Calculations on cubic perovskite CsHgF3 ((001) biaxial strain, ε = -1.2%) with DFT (PBEsol) yield a mean atomic volume of 18.9 Å3/atom. Experiment gives unstrained CsHgF3 (Pm-3m) a volume of 19.09 Å³/atom (diffraction).
Calculations on GeScSb3S7 (P3m1) (ε_[0001] = -1%, uniaxial) with r²SCAN+rVV10 yield a mean atomic volume of 22.7 Å3/atom.
Calculations on CoPt2Al (P3m1) (under 10 GPa) with EAM (force field) yield a mean atomic volume of 13.6 Å3/atom.
Calculations on TiSiC2 (R3m) with DFT (LDA) yield a mean atomic volume of 11.5 Å3/atom.